Calculated properties

| formula | symmetry | case | method | remark | result | measured |
|---|---|---|---|---|---|---|
| CuNbO₃ (copper niobium oxide) | #14 | biaxially strained by +1.6% in the (100) plane | mBEEF | - | theoretical direct gap E_g,dir 0.793 eV | unstrained CuNbO3 (C2/m): smallest direct gap = 2.09 eV (powder, diffuse reflectance) |
| KCaHgSb | P-43m | on the lattice of KBaHgSb | DFT-HSE06 | - | theoretical E_g 1.32 eV | - |
| ZnTiF6 | Fm-3m | - | vdW-DF | - | Poisson's ratio (Voigt–Reuss–Hill average) 0.343; polycrystalline longitudinal elastic wave velocity v_l 5.890 km s⁻¹; v_t (polycrystal) 2.878 km s⁻¹; Θ_D (elastic) 384.3 K | - |
| Au6Ge5 | C2/m | - | DFT-PBEsol | - | mass per unit volume 12.20 g cm⁻³; average nearest-neighbour interatomic distance 2.556 Å; unit-cell parameter a 25.75 Å; lattice parameter b 4.396 Å; length of lattice vector c 3.734 Å; conventional unit cell angle β 95.47 ° | - |
| Ba2CuAsBi | Cmc21 | - | DFT-PBEsol | - | heat of formation -0.73 eV atom⁻¹ | - |
| HfZr₂N₂ (hafnium zirconium nitride) | #71 | - | PET-OMAD-S (machine-learned potential) | - | mean atomic volume 14.0 Å³ per atom | - |
| Mg₄TiSnO₈ (magnesium titanium tin oxide) | #2 | - | MACE-MPA-0 (machine-learned potential) | - | lowest Γ-point phonon frequency excluding acoustic modes (imaginary reported as negative) 73.73 1/cm | - |
| ordered Sr₀.₂Ca₀.₈Ag | #123 | - | PET-OMat-S (machine-learned potential) | - | C44 16.09 GPa; Poisson's ratio (Voigt–Reuss–Hill average) 0.329; polycrystalline longitudinal elastic wave velocity v_l 3.271 km s⁻¹; v_t (polycrystal) 1.652 km s⁻¹; Θ_D (elastic) 184.5 K | - |
| Mn₃Sn intermetallic | #194 | - | DFT-PBEsol | - | total magnetic moment per atom 1.25 Bohr magnetons per atom | - |
| ordered Mg₀.₁₂₅Cd₀.₇₅Zn₀.₁₂₅S | #111 | at 4 gigapascals | DFT-r2SCAN | - | harmonic average of the effective mass of holes over crystal directions 0.434 mₑ | - |
| BaSn2 | P6/mmm | - | rVV10+SOC | - | heat of formation -0.54 eV atom⁻¹ | - |
| C₂H₇N₃O₂ | #2 | at 3 gigapascals | r²SCAN+D3(BJ) | - | mean atomic volume 7.0 Å³ per atom | C2H7N3O2 (P-1) at ambient pressure: volume = 7.98 Å³/atom (293 K, diffraction) |
| CoCu₅ intermetallic | #10 | - | DFT-r2SCAN | - | density of states within about 0.2 eV of the Fermi energy 0.468 states/eV per atom; spin polarization near E_F -37.42 %; largest local spin magnetic moment μ_spin 1.919 μB | - |
| ordered ScTe₀.₅S₀.₅ | #160 | biaxially strained by -1% in the (101̄0) plane | DFT-r2SCAN | - | mean atomic volume 20.9 Å³ per atom | - |
| silica | #40 | at 4 gigapascals | DFT-PBEsol | - | effective mass of electrons 0.51 mₑ | SiO2 (amorphous): electron mass = 0.5 m_e (film, tunnelling effective mass, thermally grown thin oxide, Fowler-Nordheim tunnelling) |
| Cd6S2Se3Te | Cm | - | PBEsol+D3(BJ)-ATM | doubtful: it includes the strain energy of another functional's geometry | heat of formation -0.49 eV atom⁻¹ | - |
| CeRu2As2 | I4/mmm | - | PET-OMat-S (machine-learned potential) | without LO-TO splitting | highest phonon wavenumber at q = 0 (without LO–TO splitting) 265 1/cm | - |
| Ta₂Cr₂AlC₃ (tantalum chromium aluminum carbide) | #194 | biaxially strained by +1% in the (0001) plane | DFT (LDA) | - | total magnetic moment per atom 0.12 Bohr magnetons per atom | - |
| ordered Mg₀.₅Zn₀.₅PbP₂O₈ | #12 | lattice parameters set to MgZnSn₂P₄O₁₆ values | DFT-r2SCAN | - | harmonic average of the effective mass of holes over crystal directions 1.945 mₑ | - |
| KZn₄P₃ (potassium zinc phosphide) | #166 | - | DFT-PBEsol | - | C33 80.41 GPa; C44 25.81 GPa; Poisson's ratio (Voigt–Reuss–Hill average) 0.243; polycrystalline longitudinal elastic wave velocity v_l 4.906 km s⁻¹; v_t (polycrystal) 2.858 km s⁻¹; Θ_D (elastic) 351.0 K | - |
| MnGaGe (manganese gallium germanide) | #129 | ε_biax = +3.6% in the (001) plane, all other strains zero | DFT-PBEsol | - | density of states within about 0.2 eV of the Fermi energy 0.747 states/eV per atom; m_L (most magnetic element) 0.025 μB; strain energy 30.57 meV/atom | - |
| W₃SiC | #63 | - | rVV10 | - | density of states within about 0.2 eV of the Fermi energy 0.669 states/eV per atom | - |
| Ta₃WAs₄ (tantalum tungsten arsenide) | #2 | - | TPSS | doubtful: it includes the strain energy of another functional's geometry | energy relative to the Cc ordering 2.603 meV/atom | - |
| GdPt₃Ge (gadolinium platinum germanide) | #99 | lattice parameters set to ScPt₃Ge values | DFT-r2SCAN | - | v_t (polycrystal) 2.110 km s⁻¹; Θ_D (elastic) 267.3 K | - |